Computed values

* NdGd(BO3)2 [P21/m]: r2SCAN, at 300 K with vibrations vibrationally corrected r²SCAN volume at 300 K 11.60 Å^3/atom
* TaRe [Pm-3m]: r2SCAN, at 300 K with vibrations vibrationally corrected r²SCAN volume at 300 K 16.26 Å^3/atom
* Eu3ErGa2 [Pmc21]: r2SCAN, at 300 K with vibrations vibrationally corrected r²SCAN volume at 300 K 29.32 Å^3/atom
* BaAu4Cd2 [I4/mmm]: r2SCAN, at 300 K with vibrations vibrationally corrected r²SCAN volume at 300 K 22.54 Å^3/atom
* vanadium monoxide (VO) [Pmmn]: r2SCAN, at 300 K with vibrations vibrationally corrected r²SCAN volume at 300 K 9.84 Å^3/atom; vs experiment: VO (Fm-3m): volume = 8.57 Å³/atom (diffraction)
* SrHgO2 [R-3m]: r2SCAN, at 300 K with vibrations vibrationally corrected r²SCAN volume at 300 K 20.42 Å^3/atom; vs experiment: SrHgO2 (P3221): volume = 20.14 Å³/atom (diffraction)
* Li2AgCl3 [P-3m1]: r2SCAN, at 300 K with vibrations vibrationally corrected r²SCAN volume at 300 K 19.18 Å^3/atom
* RbLaO2 [R-3m]: r2SCAN, at 300 K with vibrations vibrationally corrected r²SCAN volume at 300 K 20.06 Å^3/atom; vs experiment: volume = 19.82 Å³/atom (diffraction)
* CaBe2Ge2-type PrNi2As2: r2SCAN, at 300 K with vibrations vibrationally corrected r²SCAN volume at 300 K 16.95 Å^3/atom
* hexagonal magnesium diboride: r2SCAN, at 300 K with vibrations vibrationally corrected r²SCAN volume at 300 K 9.70 Å^3/atom; vs experiment: volume = 9.68 Å³/atom (diffraction)
* HoPd2Si2 [I4/mmm]: r2SCAN, at 300 K with vibrations vibrationally corrected r²SCAN volume at 300 K 16.99 Å^3/atom; vs experiment: volume = 17.34 Å³/atom (diffraction)
* MgTcP [P4/nmm]: r2SCAN, at 300 K with vibrations vibrationally corrected r²SCAN volume at 300 K 16.29 Å^3/atom
* ZrIrSb [F-43m]: r2SCAN, at 300 K with vibrations vibrationally corrected r²SCAN volume at 300 K 21.27 Å^3/atom
* Ta4Ni4GeSi3 [Pm]: r2SCAN, at 300 K with vibrations vibrationally corrected r²SCAN volume at 300 K 13.54 Å^3/atom
* Pr2Ni5B4 [C2/m]: r2SCAN, at 300 K with vibrations vibrationally corrected r²SCAN volume at 300 K 12.62 Å^3/atom
* BaSc2Si3O10 [P21/m]: r2SCAN, at 300 K with vibrations vibrationally corrected r²SCAN volume at 300 K 12.55 Å^3/atom; vs experiment: volume = 12.37 Å³/atom (diffraction)
* strontium disulfide (SrS2) [C2/c]: r2SCAN, at 300 K with vibrations vibrationally corrected r²SCAN volume at 300 K 26.11 Å^3/atom
* SrCu2S2 [I4/mmm]: r2SCAN, at 300 K with vibrations vibrationally corrected r²SCAN volume at 300 K 18.24 Å^3/atom
* LuCoC2 [Amm2]: r2SCAN, at 300 K with vibrations vibrationally corrected r²SCAN volume at 300 K 11.39 Å^3/atom